crystal; space group; case; method; remark; result; experiment
NiO (nickel oxide); -; two-dimensional (2D) nanosheet; PBE; -; total magnetic moment per atom 0.51 μB/atom; -
FeCoC2O6; R-3; -2.4% biaxial strain in the (0001) plane, other dimensions held; PBE+U; -; "density of states within about 0.2 eV of the Fermi energy 0.382 states/eV per atom; spin polarisation near the Fermi level -100 %; max. atomic spin moment ms 3.657 μB"; -
PbHgTe2; R-3m, No. 166; -; PBEsol; -; heat of formation -0.18 eV atom⁻¹; -
MgCdCl4; -; two-dimensional (2D) nanosheet, uniaxially strained in-plane by +4%, normal to a shortest lattice vector; PET-OMAD-S+D3(BJ) (machine-learned potential); -; "strain energy per atom 6.090 meV/atom; 2D uniaxial stress σ (positive in tension) 1.211 N/m"; -
LiAg7; Fm-3m; -; GFN1-xTB (tight binding); -; average volume per atom 18.4 Å^3/atom; -
Cd4Mg3ZnTe8; I-4m2, No. 119; -; HSE06@PBE; -; computed direct band gap 2.022 eV; -
TiCu; R-3m, No. 166; -; r²SCAN+rVV10; -; density of states within about 0.2 eV of the Fermi energy 1.191 states/eV per atom; -
ZrTiSi4; F222, No. 22; -; PBE; -; "lattice constant a 4.972 angstrom; cell length b 8.512 angstrom; c lattice constant 8.794 angstrom; mass density 4.487 g/cm^3; average nearest-neighbor distance 2.607 angstrom; d_min(Ti–first shell) 2.639 angstrom"; -
WMoN; R3m, No. 160; under 6 GPa pressure; r2SCAN; -; average volume per atom 11.9 Å^3/atom; -
TaTiN2; Imm2; -; MACE-MPA-0 (machine-learned potential); -; bulk modulus 329 GPa; -
cubic CaTiO3; Pm-3m; -; LDA (VWN); doubtful; reciprocal of the direction-averaged inverse hole effective mass 1.162 m_e; -
Li2AgAl; Fm-3m, No. 225; -; vdW-DF2; -; "elastic stiffness constant C44 44.14 GPa; ν (Hill average) 0.308"; -
Mg6AlSn; P-6m2, No. 187; -; r2SCAN; -; computed Eg 0.00 eV; -
InNbO4; P21/c; -; PBEsol; doubtful: it includes the strain energy of another functional's geometry; heat of formation -2.12 eV atom⁻¹; -
ScSbSe2Te; R3m; -; PBE+D3(BJ); doubtful: the gap is so narrow that the bands may be inverted; reciprocal of the direction-averaged inverse hole effective mass 0.186 m_e; -
W4GaTe8; F-43m, No. 216; -; PET-MAD-S 1.6 (machine-learned potential); without LO-TO splitting; maximum zone-center phonon frequency (no LO-TO splitting) 255 cm^-1; -
H4NF; P6_3mc, No. 186; [1-100]–[0001] shear strain: +2.25%; PBE; -; "wavenumber of the lowest-lying optical phonon at the Brillouin zone centre (negative if imaginary) 61.26 cm^-1; ε∞ (isotropic average) 1.779; orientationally averaged refractive index in the long-wavelength limit 1.334"; unstrained H4NF (solid, P63mc): refractive index 1.315 (at 589 nm)
Ga2Al2N3As; Cm; -; SevenNet-0 (machine-learned potential); -; heat of formation -0.43 eV atom⁻¹; -
tetragonal Tl-2201; -; (100)-plane biaxial strain: +0.75%; MACE-MPA-0 (machine-learned potential); -; average volume per atom 16.9 Å^3/atom; unstrained Tl2Ba2CuO6 (Cmce): volume 15.87 Å³/atom (diffraction)
LaBC; I4mm, No. 107; -; PBEsol; -; average volume per atom 17.9 Å^3/atom; -
AlNbO4; I-4m2; -; PBE; doubtful; reciprocal of the direction-averaged inverse hole effective mass 3.024 m_e; -
Ba2TaSnO6; P4/mmm, No. 123; -; r2SCAN; -; average volume per atom 15.1 Å^3/atom; -
SrAl2SnO6; R32; -; PBEsol; doubtful; reciprocal of the direction-averaged inverse hole effective mass 2.186 m_e; -
CoPtNi2Si4; Pm, No. 6; -; PW91; -; heat of formation -0.52 eV atom⁻¹; -